Task: estimate the r2SCAN+SOC result for Cd3Zn2SeS3Te in Cm (remark: doubtful: it includes the strain energy of another functional's geometry).
Answer: ΔE_f -0.77 eV atom⁻¹

Task: estimate the mBEEF result for BaZn in Pm-3m.
Answer: calculated bandgap energy 0.00 eV

Task: estimate the r2SCAN+rVV10 result for Hg7Se5Te2 in R-3m.
Answer: ΔE_f -0.12 eV atom⁻¹

Task: estimate the PET-OMat-S (machine-learned potential) result for MgPb2Ge2S5 in R3m (on the lattice of MgPb2Sn2S5) (remark: without LO-TO splitting).
Answer: highest-frequency Γ mode without LO–TO splitting 278 cm-1

Task: estimate the DFT (r2SCAN) result for ordered Mg0.75Zn0.25O in P3m1.
Answer: volume 11.8 Å3/atom

Task: estimate the SevenNet-0 (machine-learned potential) result for CuAl2Se3Cl in Cm.
Answer: ΔE_f -0.87 eV atom⁻¹

Task: estimate the PET-OMat-S (machine-learned potential) result for CoFePt2 in I-4m2 (remark: not the ground state).
Answer: ΔE_f -0.14 eV atom⁻¹

Task: estimate the PET-OMat-S+D3(BJ) (machine-learned potential) result for BaCaPH in P6_3mc.
Answer: lowest Γ-point phonon frequency excluding acoustic modes (imaginary reported as negative) 60.22 cm-1

Task: estimate the PET-OMat-S (machine-learned potential) result for Ta2MoNi in P4/mmm (remark: without LO-TO splitting).
Answer: highest-frequency Γ mode without LO–TO splitting 242 cm-1

Task: estimate the PET-MAD-S 1.6 (machine-learned potential) result for InPt2Te3 in P-3m1.
Answer: VRH shear modulus G 20.42 GPa, isotropic Young's modulus in the Voigt–Reuss–Hill (VRH) scheme 51.12 GPa, elastic stiffness coefficient c11 89.32 GPa, elastic stiffness coefficient c12 33.58 GPa, elastic stiffness coefficient c13 23.51 GPa and elastic stiffness coefficient c33 28.14 GPa

Task: estimate the hybrid DFT (HSE06) result for Zr4CN3 in R-3m.
Answer: volume 12.1 Å3/atom

Task: estimate the SevenNet-0 (machine-learned potential) result for VPd2Au in P4/mmm.
Answer: elastic stiffness coefficient c44 68.50 GPa, ν_H 0.373, polycrystalline longitudinal elastic wave velocity v_l 4.420 km/s, aggregate shear-wave velocity V_S 1.988 km/s and Debye temperature Θ_D from the average sound velocity 268.4 K

Q: What does hybrid DFT (HSE06) give for Zn3Zr2TiN6 in C2/m?
A: The volume is 10.8 Å3/atom.

Q: What does hybrid DFT (HSE06) give for In6PSb5 in C222 (P = 1 GPa)?
A: The calculated bandgap energy is 0.46 eV.

Q: What does HSE06+BSE give for In2Ti2O7 in C2/m ((001)-plane biaxial strain: -3%)?
A: The binding energy E_b of the lowest-energy direct exciton is 0.684 eV, the lowest bright exciton energy is 4.226 eV and the refractive index at λ = 589 nm from the Bethe–Salpeter equation is 2.155.

Task: estimate the DFT (PBEsol) result for LaAlGa2 in P-3m1 (remark: without LO-TO splitting).
Answer: highest-frequency Γ mode without LO–TO splitting 285 cm-1

Task: estimate the HSE06+D3 result for Sb2S2Se in R-3m ((0001)-plane biaxial strain: -2.25%) (remark: without LO-TO splitting).
Answer: highest-frequency Γ mode without LO–TO splitting 311 cm-1

Task: estimate the DFT (LDA) result for CsBiSTe in R3m.
Answer: ΔE_f -0.85 eV atom⁻¹

Q: What does HSE03 give for tin monotelluride in P6_3/mmc?
A: The calculated bandgap energy is 0.00 eV.
In the lab, SnTe (NaCl type, Fm-3m) shows a band gap of 0.18 eV (300 K).

Task: estimate the rev-vdW-DF2 result for AlTe in R3m.
Answer: volume 31.4 Å3/atom

Task: estimate the hybrid DFT (HSE06) result for ilmenite-type zinc metasilicate (P = 10 GPa).
Answer: calculated minimum direct band gap 6.704 eV

Q: What does DFT (r2SCAN) give for RbTaSI2Cl2 in C2 (remark: doubtful: the cell and its end members may not have kept one structure)?
A: The alloy formation enthalpy from the C2 parent compounds RbTaSCl4 and RbTaSI4 is 11.77 meV atom⁻¹.

Task: estimate the DFT (r2SCAN) result for ordered In0.8Al0.2N in I-4m2.
Answer: electron band mass 0.06 m_e

Q: What does BEEF-vdW give for Sc2TiN3 in Immm?
A: The volume is 10.8 Å3/atom.

Q: What does DFT (r2SCAN) give for L12 Fe3Pt in Pm-3m?
A: The magnetic moment is 2.34 μB per atom.
In the lab, it shows a saturation moment per atom of 2.15 μB.

Q: What does r2SCAN+SOC give for ordered HgS0.25Se0.75 in Cm?
A: The volume is 28.4 Å3/atom.

Task: estimate the r2SCAN+D3(BJ)-ATM result for ordered Ga1.5Al0.5O3 in R-3.
Answer: volume 9.6 Å3/atom

Task: estimate the DFT (r2SCAN) result for TiVTa6 in P4/mmm.
Answer: electronic density of states near the Fermi level (within about 0.2 eV) 1.518 states/eV per atom

Task: estimate the DFT (PBEsol) result for Y2PdAuAl4 in Amm2 (remark: without LO-TO splitting).
Answer: highest-frequency Γ mode without LO–TO splitting 364 cm-1

Task: estimate the DD-RSH-CAM result for SrLuAuS3 in Cmcm.
Answer: calculated bandgap energy 3.05 eV

Task: estimate the HSE03 result for LaPtAs in I4_1md ((110)-plane biaxial strain: +3%).
Answer: volume 23.3 Å3/atom

Task: estimate the DFT (PBEsol) result for YPd2Al3 in P6/mmm (remark: without LO-TO splitting).
Answer: highest-frequency Γ mode without LO–TO splitting 462 cm-1